Computed values

Calculations on the (001) surface of ScWN3 in P21/m (7.5 Å film) with r2SCAN yield a surface energy of 1.10 J/m².
Calculations on a neutral vacancy on the niobium sublattice (VNb) (site 1 of 5) in TaNb12Sb3 in Pmmm, #47 (32-atom host supercell, chemical potentials taken from the elemental phases) with HSE06 (remark: doubtful: it includes the strain energy of another functional's geometry) yield a defect formation energy of 4.17 eV.
Calculations on a germanium substitutional on carbon (GeC) in Nb2AlC MAX phase (1-in-8 replacement) with PBEsol yield a substitution energy of 4.28 eV.
Calculations on the (11-20) surface of Ba2MgAu6Si in R-3m (6.7 Å film) with PBEsol yield a surface energy of 0.70 J/m².
With optB88-vdW, we obtain for CaNi2Pd2Ga6 in Amm2, #38 a density of states within about 0.4 eV of the Fermi level of 0.376 states/eV per atom.
With r2SCAN, we obtain for a nitrogen substitutional on oxygen (NO) (site 3 of 5) in ZnMoO4 in C2/m, #12 (1-in-16 replacement) a substitution energy of 4.58 eV.
With PBEsol, we obtain for the (100) RuB surface in Immm, #71 (t_film = 7.2 Å) a work function of 4.92 eV.
Calculations on Fe2CuCo2Pt4 in C2/m, #12 with PBEsol yield an energy of formation of -0.10 eV per atom.
With PBEsol, we obtain for a neutral vacancy on the hafnium sublattice (VHf) (site 1 of 2) in Hf4Nb2C3N3 in P2/m, #10 (24-atom host supercell, chemical potentials taken from the elemental phases) a defect formation energy of 5.39 eV.
Calculations on Cu substituting for Ir in Ca2RuIrSn4 in Amm2 (1 in 4) with r2SCAN yield a density of states within about 0.4 eV of the Fermi level of 0.423 states/eV per atom.
With r2SCAN, we obtain for LiGaI4 in I-4, #82 a calculated widest gap near the Fermi level of 3.077 eV and a calculated gap between filled and empty levels of 3.077 eV.
Calculations on WN2 in P6_422, #181 with r2SCAN+D3(BJ) yield a volume of 20.6 Å³ per atom. Experimentally, WN2 (R-3m) has a volume of 13.18 Å³/atom (diffraction).